Within PBE+D3(BJ), ordered GaTe0.5Se0.5 (P-6m2) (uniaxial strain ∥ [1-100]: -1.6%) is found to have a lowest optical-branch frequency at the BZ center (negative for an imaginary mode) of 20.37 cm^-1.
Within EAM (force field), CoPd (P-6m2) (-1.5% uniaxial strain along [0001]) is found to have a lowest optical-branch frequency at the BZ center (negative for an imaginary mode) of 124.0 cm^-1.
TiBi2SrO6 (R32) was studied in PET-OMat-S (machine-learned potential), where its lowest optical-branch frequency at the BZ center (negative for an imaginary mode) equals -255.0 cm^-1.
Within MACE-MPA-0 (machine-learned potential), Co5PtFeMn (Pmmm) is found to have a lowest optical-branch frequency at the BZ center (negative for an imaginary mode) of 98.36 cm^-1.
zinc-blende GeC (F-43m) (+3% biaxial strain in the (001) plane, other dimensions held) was studied in DFT (PBEsol), where its lowest optical-branch frequency at the BZ center (negative for an imaginary mode) equals 617.3 cm^-1, its orientationally averaged electronic relative permittivity εr,∞ equals 8.440, its orientationally averaged refractive index in the long-wavelength limit equals 2.905 and its Δn (ne − no) equals -0.046.
Within SevenNet-0 (machine-learned potential), AgYOSe (R3m) is found to have a lowest optical-branch frequency at the BZ center (negative for an imaginary mode) of 86.18 cm^-1.
Al4PSb3 (Pmm2) (+1% biaxial strain in the (001) plane) was studied in PET-OMat-S (machine-learned potential), where its lowest optical-branch frequency at the BZ center (negative for an imaginary mode) equals 60.59 cm^-1.
Ga2Al3YN6 (P3m1) ((0001) plane strained biaxially by -2.4%) was studied in PET-OMat-S (machine-learned potential), where its lowest optical-branch frequency at the BZ center (negative for an imaginary mode) equals 82.30 cm^-1.
Within GFN1-xTB (tight binding), vanadium nitride (P6_3/mmc) ((0001) plane strained biaxially by -0.5%) is found to have a lowest optical-branch frequency at the BZ center (negative for an imaginary mode) of 195.5 cm^-1.
Within EAM (force field), Ag3Pd3Fe2 (P4mm) is found to have a lowest optical-branch frequency at the BZ center (negative for an imaginary mode) of 90.45 cm^-1.
B2 CuPd (Pm-3m) (+2% biaxial strain in the (001) plane, other dimensions held) was studied in SevenNet-0 (machine-learned potential), where its lowest optical-branch frequency at the BZ center (negative for an imaginary mode) equals 172.4 cm^-1.
Within PET-OMAD-S (machine-learned potential), half-Heusler BiNiY (F-43m) ((001) plane strained biaxially by -1.5%) is found to have a lowest optical-branch frequency at the BZ center (negative for an imaginary mode) of 147.0 cm^-1.
Within r2SCAN meta-GGA, GeSi5 (I-4m2) is found to have a lowest optical-branch frequency at the BZ center (negative for an imaginary mode) of 124.2 cm^-1.
Within DFT (PBEsol), SiGe2C (P-4m2) (uniaxial strain ∥ [100]: +1%) is found to have a lowest optical-branch frequency at the BZ center (negative for an imaginary mode) of 117.4 cm^-1.
WTaCN (Cm) was studied in PET-OMAD-S (machine-learned potential), where its lowest optical-branch frequency at the BZ center (negative for an imaginary mode) equals 194.6 cm^-1.
willemite-II silicon nitride ((111) plane strained biaxially by -0.5%) was studied in DFT (PBE), where its lowest optical-branch frequency at the BZ center (negative for an imaginary mode) equals 276.1 cm^-1, its orientationally averaged electronic relative permittivity εr,∞ equals 4.677, its orientationally averaged refractive index in the long-wavelength limit equals 2.163 and its Δn (ne − no) equals 0.007. In experiments on unstrained Si3N4 (P63/m), the electronic permittivity is 4. In experiments on unstrained Si3N4 (phase not stated), the refractive index is 2.1 (crystalline).
vacancy-ordered double perovskite cesium hexachlorostannate (Fm-3m) was studied in PET-MAD-S 1.6 (machine-learned potential), where its lowest optical-branch frequency at the BZ center (negative for an imaginary mode) equals 56.94 cm^-1.
YAl2Si2 (P-3m1) (at 2 GPa) was studied in SevenNet-0 (machine-learned potential), where its lowest optical-branch frequency at the BZ center (negative for an imaginary mode) equals 119.9 cm^-1.
BaAlSiH (P3m1) was studied in PET-OMat-S (machine-learned potential), where its lowest optical-branch frequency at the BZ center (negative for an imaginary mode) equals 141.4 cm^-1.
Within DFT (PBE), a sheet of carbon (+2% in-plane uniaxial strain perpendicular to the shortest lattice vector) is found to have a lowest optical-branch frequency at the BZ center (negative for an imaginary mode) of 870.7 cm^-1.
Within MACE-MPA-0 (machine-learned potential), AlScBi2O6 (P4/mmm) is found to have a lowest optical-branch frequency at the BZ center (negative for an imaginary mode) of -212.0 cm^-1.
ordered Hg0.5Zn0.5Te (R3m) was studied in DFT (PBE), where its lowest optical-branch frequency at the BZ center (negative for an imaginary mode) equals 28.40 cm^-1.
KMgBO3 (P63/mmc) was studied in MACE-MPA-0 (machine-learned potential), where its lowest optical-branch frequency at the BZ center (negative for an imaginary mode) equals 113.9 cm^-1.
TiAl3N4 (P-43m) was studied in DFT-LDA, where its lowest optical-branch frequency at the BZ center (negative for an imaginary mode) equals 228.9 cm^-1.
Within DFT (PBE), a sheet of W2TeSe3 is found to have a lowest optical-branch frequency at the BZ center (negative for an imaginary mode) of 86.41 cm^-1.
Within r2SCAN meta-GGA, wurtzite InAs (P63mc) is found to have a lowest optical-branch frequency at the BZ center (negative for an imaginary mode) of 42.07 cm^-1.
Within PET-OMat-S (machine-learned potential), AlGaYN3 (Imm2) is found to have a lowest optical-branch frequency at the BZ center (negative for an imaginary mode) of -227.5 cm^-1.
PbGeSi10 (Cm) was studied in PET-OMat-S (machine-learned potential), where its lowest optical-branch frequency at the BZ center (negative for an imaginary mode) equals 51.23 cm^-1.
Within optB88-vdW, PtK2C2 (P-3m1) is found to have a lowest optical-branch frequency at the BZ center (negative for an imaginary mode) of 57.72 cm^-1.
Within PET-OMAD-S (machine-learned potential), hexagonal zinc sulfide (uniaxial strain ∥ [11-20]: +2.4%) is found to have a lowest optical-branch frequency at the BZ center (negative for an imaginary mode) of 70.53 cm^-1.
Within PET-OMat-S (machine-learned potential), InNiCu2 (F-43m) is found to have a lowest optical-branch frequency at the BZ center (negative for an imaginary mode) of 140.3 cm^-1.
Within DFT (PBEsol), ordered In0.5Ga0.5P (P3m1) is found to have a lowest optical-branch frequency at the BZ center (negative for an imaginary mode) of 43.77 cm^-1.